LaAgOS (P4/nmm): theory against experiment

Lattice constant a: calculated: PBEsol 4.033 Å; r²SCAN 4.066 Å; PBE 4.09 Å | expt.: 4.05 Å (single crystal, single-crystal X-ray diffraction); 4.067 Å (diffraction)
Lattice constant c: calculated: r²SCAN 9.086 Å; PBEsol 8.848 Å; PBE 9.102 Å | expt.: 9.063 Å (diffraction); 9.039 Å (single crystal, single-crystal X-ray diffraction)
Volume: calculated: PBE 19.03 Å³/atom; r²SCAN+rVV10 18.5 Å³/atom; HSE06 18.84 Å³/atom; PET-OMAD-S (machine-learned potential) 18.35 Å³/atom; PBEsol 17.99 Å³/atom; PBE+D3(BJ) 18.44 Å³/atom; MACE-MPA-0 (machine-learned potential) 18.75 Å³/atom; PET-MAD-S 1.6 (machine-learned potential) 18.73 Å³/atom; AM05 18.24 Å³/atom; r²SCAN 18.83 Å³/atom; r²SCANh 18.83 Å³/atom; LDA 17.39 Å³/atom; r²SCAN+D4 18.58 Å³/atom | expt.: 18.74 Å³/atom (diffraction)
Density: calculated: r²SCAN 6.5 g/cm³; PBEsol 6.795 g/cm³; r²SCAN+rVV10 6.62 g/cm³; r²SCANh 6.5 g/cm³; HSE06 6.5 g/cm³; PBE 6.432 g/cm³; r²SCAN+D4 6.59 g/cm³ | expt.: 6.3 g/cm³ (directly measured, not from X-ray cell, measured density)